| Crystal | Symmetry | Case | Functional | Minimum direct gap from r²SCAN-based G₀W₀ [eV] | Difference between the direct and fundamental band gaps (G0W0 from r2SCAN) [eV] | expt. |
|---|---|---|---|---|---|---|
| BaBiIO2 | Cmcm | start: r²SCAN | G0W0 from r2SCAN | 4.81 | 0.14 | - |
| Li3RhF6 | R3 | start: r²SCAN | G0W0 from r2SCAN | 6.51 | 0.00 | - |
| cubic perovskite cesium strontium chloride | - | - | G0W0 from r2SCAN | 8.43 | 0.19 | - |
| S2SrTl2Xe | R-3m | start: r²SCAN | G0W0 from r2SCAN | 3.61 | 0.09 | - |
| S4Sc2Zn | Fd-3m | start: r²SCAN | G0W0 from r2SCAN | 2.08 | 0.00 | band gap = 2.07 eV (powder, diffuse reflectance) |
| cristobalite-type boron phosphate | - | - | G0W0 from r2SCAN | 11.52 | 0.26 | - |
| NASICON-type Na3O12P3Sc2 | C2/c | start: r²SCAN | G0W0 from r2SCAN | 8.61 | 0.00 | - |
| BeLi2O2 | I-42d | - | G0W0 from r2SCAN | 9.05 | 0.00 | - |
| lithium aluminum oxide | P63mc | - | G0W0 from r2SCAN | 10.10 | 0.00 | - |
| CdCsLaSe3 | Cmcm | - | G0W0 from r2SCAN | 3.46 | 0.00 | - |
| FNa3O4Sc2 | R-3m | - | G0W0 from r2SCAN | 7.61 | 0.50 | - |
| lithium aluminum selenide | Pna21 | start: r²SCAN | G0W0 from r2SCAN | 5.01 | 0.00 | band gap = 3.6 eV (powder, optical band gap) |